Relaxed structures from a DFT study of interstitial Si in Sb2S3 (Pnma)

They can include metastable forms and reference structures, such as a clean host or a free molecule. Learned potentials proposed many of the starting structures, and made any amorphous part.

A periodic cell (S36Sb24Si), relaxed in HSE06 with forces of up to 0.11 eV/Å left:
61
Lattice="0 0 -11.2231 0 -11.4668 0 -11.522 0 0" pbc="T T T"
Si -11.515 -9.51 -10.881
Sb -5.68 -6.906 -10.525
Sb -9.506 -6.756 -10.508
Sb -1.851 -6.723 -10.454
S -5.776 -1.211 -10.415
S -9.77 -1.239 -10.162
S -1.784 -1.234 -10.155
S -9.76 -9.135 -9.661
S -1.738 -9.136 -9.648
S -5.741 -9.093 -9.475
Sb -4.304 -2.574 -8.95
Sb -0.014 -2.467 -8.966
Sb -7.213 -2.6 -8.949
S -7.736 -6.257 -8.765
S -3.739 -6.26 -8.751
S -11.498 -6.214 -8.732
S -7.541 -0.679 -7.292
S -4.038 -0.674 -7.256
Sb -7.674 -8.251 -7.205
Sb -3.822 -8.259 -7.204
Sb -11.505 -8.188 -7.159
S -0.003 -0.573 -7.235
S -9.545 -3.538 -6.496
S -1.981 -3.52 -6.515
S -5.812 -3.554 -6.21
S -5.746 -7.115 -6.08
S -9.588 -7.139 -5.931
S -1.894 -7.149 -5.932
Sb -9.626 -1.276 -5.623
Sb -1.945 -1.285 -5.585
Sb -5.793 -1.2 -5.502
Sb -0.023 -4.56 -4.834
S -7.646 -9.852 -4.687
S -3.908 -9.854 -4.683
Sb -7.714 -4.618 -4.71
Sb -3.844 -4.608 -4.716
S -0.015 -10.003 -4.517
S -0.01 -2.297 -3.885
S -3.79 -2.391 -3.693
S -7.775 -2.436 -3.622
Sb -5.774 -8.795 -3.378
Sb -9.592 -8.914 -3.324
Sb -1.957 -8.896 -3.34
S -9.724 -5.251 -2.984
S -5.742 -5.312 -2.993
S -1.849 -5.225 -3.001
S -9.284 -10.971 -1.965
S -2.239 -10.956 -1.98
S -5.767 -10.815 -1.866
Sb -9.587 -3.244 -1.57
Sb -5.754 -3.249 -1.629
Sb -1.922 -3.244 -1.512
S -11.519 -7.968 -1.092
S -7.657 -7.929 -1.009
S -3.858 -7.938 -1.022
Sb -0.01 -0.458 -0.611
S -7.675 -4.281 -0.279
Sb -7.648 -10.245 -0.174
Sb -3.87 -10.244 -0.186
S -3.837 -4.269 -0.248
S -0.038 -4.245 -0.137

A periodic cell (S36Sb24Si, charge +4), relaxed in DD-RSH-CAM:
61
Lattice="0 0 -11.2231 0 -11.4668 0 -11.522 0 0" pbc="T T T"
Sb -1.919 -7.016 -10.883
Sb -9.455 -6.884 -10.585
Sb -5.902 -6.878 -10.585
S -9.599 -1.372 -10.179
S -5.785 -1.359 -10.19
S -1.937 -1.403 -10.204
S -1.924 -9.134 -9.621
S -9.703 -9.048 -9.457
S -5.636 -9.032 -9.422
Sb -3.861 -2.504 -8.991
Sb -0.007 -2.508 -8.977
Sb -7.687 -2.461 -8.893
S -7.682 -6.269 -8.785
S -3.678 -6.171 -8.597
S -0.142 -6.173 -8.623
Si -1.905 -5.692 -7.514
S -7.682 -0.511 -7.357
Sb -11.389 -8.351 -7.306
Sb -3.95 -8.365 -7.33
Sb -7.668 -8.35 -7.29
S -3.759 -0.6 -7.302
S -0.1 -0.608 -7.304
S -1.909 -3.705 -6.895
S -9.585 -3.432 -6.603
S -5.763 -3.439 -6.601
S -9.554 -7.257 -6.007
S -5.777 -7.268 -6.016
S -1.874 -7.145 -5.961
Sb -9.595 -1.186 -5.62
Sb -5.778 -1.19 -5.625
Sb -1.934 -0.847 -5.471
Sb -7.673 -4.466 -4.975
S -7.709 -10.043 -4.661
Sb -11.462 -4.563 -4.737
Sb -3.878 -4.571 -4.745
S -3.838 -9.981 -4.587
S -0.042 -9.945 -4.602
S -3.743 -2.254 -3.972
S -0.101 -2.241 -3.971
S -7.684 -2.275 -3.9
Sb -9.593 -8.859 -3.51
Sb -5.806 -8.881 -3.507
Sb -1.948 -8.94 -3.188
S -5.732 -5.156 -3.113
S -1.91 -5.184 -3.055
S -9.61 -5.145 -3.104
S -1.929 -10.953 -1.76
S -9.557 -10.811 -1.799
S -5.819 -10.817 -1.797
Sb -9.601 -3.156 -1.563
Sb -5.731 -3.164 -1.572
Sb -1.902 -3.164 -1.55
S -3.854 -8.036 -1.073
S 0 -8.044 -1.078
S -7.671 -7.904 -0.921
S -7.658 -4.259 -0.35
S -11.497 -4.24 -0.297
S -3.823 -4.232 -0.29
Sb -7.696 -10.366 -0.171
Sb -3.828 -10.303 -0.009
Sb -0.021 -10.298 -0.004

A periodic cell (S36Sb24Si, charge +3, net moment 1 μB), relaxed in DD-RSH-CAM:
61
Lattice="0 0 -11.2231 0 -11.4668 0 -11.522 0 0" pbc="T T T"
Sb -1.921 -7.011 -10.887
Sb -9.455 -6.874 -10.58
Sb -5.904 -6.862 -10.569
S -9.586 -1.374 -10.197
S -5.809 -1.363 -10.204
S -1.939 -1.388 -10.207
S -1.923 -9.133 -9.628
S -9.712 -9.043 -9.45
S -5.632 -9.029 -9.405
Sb -3.872 -2.468 -8.981
Sb -0.002 -2.478 -8.974
Sb -7.69 -2.464 -8.899
S -7.688 -6.277 -8.764
S -3.675 -6.196 -8.595
S -0.142 -6.194 -8.618
Si -1.903 -5.686 -7.516
S -3.829 -0.502 -7.381
S -0.028 -0.518 -7.381
Sb -11.399 -8.366 -7.285
Sb -7.67 -8.369 -7.293
Sb -3.938 -8.393 -7.327
S -7.682 -0.525 -7.342
S -1.915 -3.699 -6.885
S -9.6 -3.432 -6.604
S -5.748 -3.435 -6.605
S -9.553 -7.266 -6.005
S -5.775 -7.287 -6.023
S -1.864 -7.137 -5.952
Sb -1.929 -0.853 -5.677
Sb -9.603 -1.201 -5.6
Sb -5.772 -1.2 -5.607
Sb -7.673 -4.485 -4.961
S -7.711 -10.047 -4.655
Sb -11.448 -4.537 -4.707
Sb -3.889 -4.546 -4.715
S -3.872 -10.001 -4.584
S -0.021 -9.971 -4.592
S -7.683 -2.28 -3.912
S -3.825 -2.275 -3.869
S -0.014 -2.259 -3.871
Sb -5.822 -8.852 -3.519
Sb -9.579 -8.836 -3.507
Sb -1.952 -8.987 -3.231
S -9.569 -5.187 -3.102
S -5.77 -5.189 -3.106
S -1.907 -5.187 -3.043
S -1.933 -10.964 -1.753
S -9.549 -10.796 -1.792
S -5.824 -10.795 -1.793
Sb -9.59 -3.183 -1.575
Sb -5.732 -3.185 -1.583
Sb -1.902 -3.148 -1.588
S -11.52 -8.038 -1.076
S -3.858 -8.028 -1.065
S -7.667 -7.9 -0.895
S -7.655 -4.307 -0.319
S -11.498 -4.229 -0.315
S -3.819 -4.225 -0.309
Sb -7.694 -10.365 -0.157
Sb -3.828 -10.297 -0.016
Sb -0.02 -10.29 -0.004

A periodic cell (S36Sb24Si, charge +2), relaxed in DD-RSH-CAM:
61
Lattice="0 0 -11.2231 0 -11.4668 0 -11.522 0 0" pbc="T T T"
Si -0.004 -9.478 -10.811
Sb -5.725 -6.97 -10.539
Sb -9.536 -6.782 -10.471
Sb -1.915 -6.768 -10.442
S -9.638 -1.429 -10.08
S -5.781 -1.436 -10.123
S -1.932 -1.44 -10.083
S -9.758 -9.173 -9.608
S -5.767 -9.232 -9.568
S -1.761 -9.162 -9.594
S -7.683 -6.338 -8.759
S -3.824 -6.338 -8.75
Sb -7.663 -2.495 -8.805
Sb -3.897 -2.49 -8.81
Sb -0.02 -2.532 -8.81
S -11.512 -6.217 -8.731
S -7.679 -0.516 -7.301
S -3.851 -0.514 -7.296
S -0.012 -0.543 -7.288
Sb -7.669 -8.281 -7.129
Sb -3.832 -8.286 -7.122
Sb -11.507 -8.199 -7.133
S -9.584 -3.413 -6.557
S -5.759 -3.397 -6.593
S -1.932 -3.42 -6.546
S -5.747 -7.143 -5.992
S -9.569 -7.135 -5.912
S -1.922 -7.132 -5.921
Sb -9.607 -1.176 -5.559
Sb -5.768 -1.17 -5.575
Sb -1.917 -1.173 -5.565
Sb -11.514 -4.521 -4.853
Sb -7.683 -4.531 -4.811
Sb -3.822 -4.535 -4.802
S -7.672 -9.903 -4.587
S -3.888 -9.898 -4.595
S -0.028 -9.948 -4.615
S -11.51 -2.289 -3.852
S -7.675 -2.301 -3.825
S -3.849 -2.314 -3.803
Sb -1.932 -8.865 -3.361
Sb -9.633 -8.877 -3.346
Sb -5.78 -8.822 -3.293
S -9.592 -5.203 -3.109
S -5.757 -5.22 -3.086
S -1.896 -5.195 -3.105
S -9.462 -11.038 -2.028
S -2.095 -11.018 -2.022
S -5.771 -10.9 -1.816
Sb -5.745 -3.255 -1.554
Sb -1.914 -3.238 -1.552
Sb -9.574 -3.266 -1.537
S -7.712 -8.034 -1.024
S -3.824 -8.037 -1.014
S -0.002 -7.954 -1.032
Sb -0.028 -0.315 -0.764
S -11.514 -4.29 -0.264
S -7.676 -4.322 -0.259
S -3.81 -4.297 -0.274
Sb -7.658 -10.312 -0.112
Sb -3.903 -10.31 -0.101

A periodic cell (S36Sb24Si), relaxed in DD-RSH-CAM:
61
Lattice="0 0 -11.2231 0 -11.4668 0 -11.522 0 0" pbc="T T T"
Si -11.515 -9.507 -10.881
Sb -5.682 -6.903 -10.523
Sb -9.507 -6.752 -10.509
Sb -1.852 -6.72 -10.456
S -5.776 -1.213 -10.412
S -9.766 -1.24 -10.162
S -1.793 -1.238 -10.155
S -9.76 -9.136 -9.66
S -1.737 -9.137 -9.647
S -5.741 -9.097 -9.475
Sb -7.221 -2.609 -8.952
Sb -4.295 -2.581 -8.953
Sb -0.015 -2.47 -8.968
S -7.735 -6.255 -8.763
S -3.74 -6.258 -8.748
S -11.498 -6.209 -8.73
S -7.545 -0.677 -7.295
S -4.035 -0.671 -7.258
Sb -7.673 -8.253 -7.2
Sb -3.822 -8.262 -7.2
Sb -11.503 -8.19 -7.158
S -0.004 -0.574 -7.236
S -9.544 -3.539 -6.496
S -1.981 -3.521 -6.515
S -5.812 -3.556 -6.216
S -5.745 -7.111 -6.075
S -9.586 -7.136 -5.926
S -1.892 -7.146 -5.928
Sb -9.624 -1.274 -5.621
Sb -1.947 -1.282 -5.583
Sb -5.793 -1.2 -5.502
Sb -0.022 -4.563 -4.837
S -7.648 -9.856 -4.691
S -3.908 -9.857 -4.686
Sb -7.713 -4.621 -4.711
Sb -3.845 -4.61 -4.719
S -0.016 -10.006 -4.523
S -0.009 -2.298 -3.885
S -3.792 -2.389 -3.691
S -7.773 -2.434 -3.62
Sb -5.775 -8.793 -3.377
Sb -9.594 -8.913 -3.327
Sb -1.957 -8.894 -3.343
S -9.721 -5.252 -2.983
S -5.741 -5.311 -2.99
S -1.851 -5.226 -3.001
S -9.284 -10.977 -1.969
S -2.239 -10.961 -1.985
S -5.767 -10.819 -1.866
Sb -9.587 -3.241 -1.571
Sb -5.754 -3.243 -1.627
Sb -1.921 -3.24 -1.513
S -11.518 -7.963 -1.092
S -7.657 -7.928 -1.011
S -3.858 -7.937 -1.025
Sb -0.011 -0.456 -0.619
S -7.673 -4.279 -0.273
Sb -7.649 -10.246 -0.171
Sb -3.869 -10.246 -0.183
S -3.838 -4.267 -0.242
S -0.038 -4.247 -0.134
